Computed values

Crystal  Symmetry  Case  Functional  Remark  Result  expt.
Ti2Rh  I4/mmm  +3% uniaxial strain along [001]  BLYP  -  D(E) averaged from about 0.2 eV below to about 0.2 eV above E$_F$ 0.498 states/eV per atom; mean Fermi velocity ⟨v$_F$⟩ 4.056 10⁵ m/s  -
Cr$_{13}$CoIr$_2$  P4/mmm  -  MACE-MPA-0 (machine-learned potential)  -  V/N 12.1 Å^3/atom  -
Nb6Re  R-3  -  PET-OMAD-S (machine-learned potential)  -  isotropic shear modulus μ (Hill approximation) 40.61 GPa; E$_{Hill}$ 112.9 GPa; C$_{11}$ 225.0 GPa; C$_{12}$ 140.7 GPa; C$_{13}$ 153.3 GPa; C$_{33}$ 203.4 GPa  -
Cs$_2$U$_2$O$_7$ (cesium diuranate)  C2/m  -  DFT (r2SCAN)  -  V/N 19.9 Å^3/atom  -
Y$_2$Zn$_2$In  P4/mbm  -  v2-sregTM  doubtful  D(E) averaged from about 0.2 eV below to about 0.2 eV above E$_F$ 0.830 states/eV per atom  -
RbScGaF$_7$  Amm2  under uniaxial strain of -1.2% in the [001] direction  MACE-MPA-0 (machine-learned potential)  -  strain energy 0.526 meV per atom; σ$_{uniaxial}$ (tensile > 0) -1.011 GPa  -
Pt4Ni3  R3  spins alternating (0001) planes  hybrid DFT (HSE06)  -  calculated VBM–CBM gap 0.00 eV  -
CuCoSnSe$_4$  Imma  -  DFT-PBEsol  -  V/N 20.3 Å^3/atom  -
ordered LiMg$_{0.5}$Cd$_{0.5}$Sb  P$\bar{4}$m2  using the Li$_2$MgCdBi$_2$ cell parameters  PBEsol+D3(BJ)  -  direction-averaged hole mass m$_h$ (harmonic mean) 0.159 m_e  -
Al2W2O7  C2/m  at 10 GPa  DFT (r2SCAN)  -  longest Al bond length in the first coordination shell 1.819 Å; relative volume change -7.162 %  -
IrCo$_5$  P$\bar{6}$2m  -  DFT (r2SCAN)  -  C$_{13}$ 142.5 GPa; C$_{33}$ 440.2 GPa; C$_{44}$ 99.51 GPa; max. atomic spin moment m$_s$ 1.925 Bohr magnetons; Poisson's ratio (Voigt–Reuss–Hill average) 0.319; longitudinal sound velocity v$_l$ (polycrystalline) 5.639 km/s  -
Sn$_2$Te$_2$Se  Cmc2$_1$  under uniaxial strain of -2.25% in the [100] direction  DFT-PBEsol  -  D(E) averaged from about 0.2 eV below to about 0.2 eV above E$_F$ 0.467 states/eV per atom; strain energy 1.060 meV per atom; σ$_{uniaxial}$ (tensile > 0) -0.620 GPa  -
PbHfO$_3$ (lead hafnate)  P4mm  -  DFT-PBEsol  -  V/N 14.0 Å^3/atom  PbHfO3 (Pbam): volume = 13.97 Å³/atom (diffraction)
Ti$_8$Fe$_6$CoIr  I4/mmm  -  PET-OMat-S (machine-learned potential)  -  lowest optical phonon frequency at Γ (imaginary shown as negative) 78.58 cm-1  -
ordered Al$_{0.75}$Ga$_{0.25}$PS$_3$Se  P1  ε$_{biax}$ = -0.5% in the (001) plane  DFT (r2SCAN)  -  electron band mass 0.81 m_e  -
KNbO3  Pm-3m  at 12 GPa  DD-r²SCANH  -  calculated VBM–CBM gap 3.48 eV  -